Simulation summary

crystal & space group & system & theory & remark & result & measured \\
\hline
W & Pm-3n & -1.2% biaxial strain in the (110) plane & r²SCAN & - & volume 16 Å3/atom & unstrained W (Pm-3n): volume 16.42 Å³/atom (diffraction) \\
Al$_4$Co$_5$Si & P4/mmm, No. 123 & - & PBEsol & - & elastic stiffness c13 162.3 GPa; elastic stiffness c33 254.9 GPa; elastic stiffness c44 145.8 GPa; maximum site-projected spin moment 0.462 μB; Hill-averaged Poisson ratio 0.275; longitudinal wave velocity of the polycrystalline aggregate 7.263 km/s & - \\
Sc3InN4 & Pm-3m & at 1.5 GPa & r²SCAN & - & volume 12 Å3/atom & - \\
HfAg$_2$SeTe$_2$ & Cmc2$_1$, No. 36 & - & PBEsol & - & heat of formation -0.4 eV/atom & - \\
AlB2-type TaB2 & P6/mmm & - & MN15-L & - & density of states N(E) averaged over approximately E$_F$ ± 0.4 eV 0.324 states/eV per atom & - \\
HfCr5Ga2 & P-4m2 & - & LDA & - & density of states N(E) averaged over approximately E$_F$ ± 0.2 eV 0.832 states/eV per atom & - \\
L10 IrV & P4/mmm, No. 123 & sheared by +3.6% between the [110] and [001] axes & MACE-MPA-0 (machine-learned potential) & without LO-TO splitting & maximum zone-center phonon frequency (no LO-TO splitting) 221 1/cm & - \\
CsAg2ScP2O8 & P-3m1 & - & r²SCAN+D3(BJ)-ATM & - & volume 14 Å3/atom & - \\